DFT results

A sheet of 2H-SnS2 [P-3m1] (1 layer) was studied in PBE+D2 (remark: doubtful: it includes the strain energy of another functional's geometry), where its heat of formation equals -0.43 eV per atom. Within SevenNet-l3i5+D3(BJ) (machine-learned potential), a sheet of BiSbSeTe2 [R3m] (1 layer) is found to have a heat of formation of -0.18 eV per atom. GaS [P6$_{3}$mc] was studied in SevenNet-l3i5+D3(BJ) (machine-learned potential), where its heat of formation equals -0.73 eV per atom. In the lab, GaS (P63/mmc) shows a formation enthalpy of -209.2 kJ/mol (298 K). Within DFT-PBE, WP2 [C2/m] is found to have a heat of formation of -0.39 eV per atom. Within DFT-PBEsol, CdIn [P4/nmm] is found to have a heat of formation of 0.02 eV per atom. WSSe [R3m] was studied in r2SCAN+rVV10 (remark: doubtful: it includes the strain energy of another functional's geometry), where its heat of formation equals -0.77 eV per atom. CaHF [F$\bar{4}$3m] was studied in PET-MAD-S 1.6 (machine-learned potential), where its heat of formation equals -2.44 eV per atom. Within DFT-r2SCAN, Na$_{2}$MgC$_{2}$O$_{6}$ [R$\bar{3}$] (remark: doubtful: it includes the strain energy of another functional's geometry) is found to have a heat of formation of -2.04 eV per atom. Within DFT-PBEsol, Hg5SeTe4 [Cm] is found to have a heat of formation of -0.13 eV per atom. CrSiTe$_{3}$ [R$\bar{3}$] was studied in DFT-PBE (remark: doubtful: it includes the strain energy of another functional's geometry), where its heat of formation equals -0.16 eV per atom. Within DFT-r2SCAN, Ga$_{3}$AlIn$_{2}$Sb$_{6}$ [Cm] is found to have a heat of formation of 0.04 eV per atom. Within DFT-PBEsol, Sc$_{3}$InAlN$_{5}$ [Imm2] is found to have a heat of formation of -1.41 eV per atom. SnSi$_{2}$CGe$_{2}$ [Cm] was studied in DFT-r2SCAN, where its heat of formation equals 0.35 eV per atom. Within r2SCAN+D3(BJ), Ga2TeSe [P-3m1] (remark: doubtful: it includes the strain energy of another functional's geometry) is found to have a heat of formation of -0.52 eV per atom. Within DFT (LDA), GeBiSbSe4 [R3m] (remark: doubtful: it includes the strain energy of another functional's geometry) is found to have a heat of formation of -0.30 eV per atom. AlFe2Co3 [P-3m1] was studied in DFT-PBE (remark: doubtful: it includes the strain energy of another functional's geometry), where its heat of formation equals -0.23 eV per atom. scheelite-type PbMoO$_{4}$ was studied in DFT-PBE (remark: doubtful: it includes the strain energy of another functional's geometry), where its heat of formation equals -1.87 eV per atom. Experiment gives it a formation enthalpy of -1051.9 kJ/mol (wulfenite, 298.15 K). PtPdS$_{4}$ [P2/m] was studied in PBE+D3(BJ), where its heat of formation equals -0.39 eV per atom. Within PET-OMat-S (machine-learned potential), In$_{4}$AlGaN$_{6}$ [Cm] is found to have a heat of formation of -0.26 eV per atom. Within PBE+D3(BJ), a sheet of NbLuS6 [Pm] (1 layer) is found to have a heat of formation of -1.08 eV per atom. Within PET-MAD-S 1.6 (machine-learned potential), NaSi$_{2}$N$_{3}$ [Cmc2$_{1}$] is found to have a heat of formation of -1.24 eV per atom. Within DFT-PBEsol, scheelite-type KTcO$_{4}$ is found to have a heat of formation of -1.81 eV per atom. Experimentally, KTcO4 (I41/a) has a formation enthalpy of -1022 kJ/mol (assessed cycle from measured solution and combustion enthalpies). Within SevenNet-0 (machine-learned potential), ordered In$_{0.5}$Ga$_{0.5}$Sb [P3m1] is found to have a heat of formation of -0.12 eV per atom. TiNbO4 [Imm2] was studied in AM05, where its heat of formation equals -2.82 eV per atom. high-temperature clinoenstatite (MgSiO$_{3}$) was studied in DFT (LDA) (remark: doubtful: it includes the strain energy of another functional's geometry), where its heat of formation equals -3.11 eV per atom. As measured, MgSiO3 (enstatite, Pbca) has a formation enthalpy of -1548.9 kJ/mol (298 K). Within PBE+D3, Ge$_{5}$SiP$_{6}$ [Cm] (remark: doubtful: it includes the strain energy of another functional's geometry) is found to have a heat of formation of -0.05 eV per atom. L1₁-ordered PtCu was studied in DFT-PBE, where its heat of formation equals -0.16 eV per atom. La2Au6SnSiAl2 [C2/m] was studied in DFT (LDA) (remark: doubtful: it includes the strain energy of another functional's geometry), where its heat of formation equals -0.56 eV per atom. Within DFT-PBEsol, ScAl$_{3}$O$_{6}$ [Cm] is found to have a heat of formation of -3.15 eV per atom. antifluorite Be$_{2}$B was studied in PET-OMat-S (machine-learned potential), where its heat of formation equals 0.05 eV per atom. When it is measured, the formation enthalpy is -16.7 kcal/mol (298 K). Within r2SCAN+rVV10, Cd$_{2}$P$_{3}$I [C2/c] (remark: doubtful: it includes the strain energy of another functional's geometry) is found to have a heat of formation of -0.38 eV per atom. Within DFT-PBE, chalcopyrite CuBS$_{2}$ is found to have a heat of formation of -0.35 eV per atom.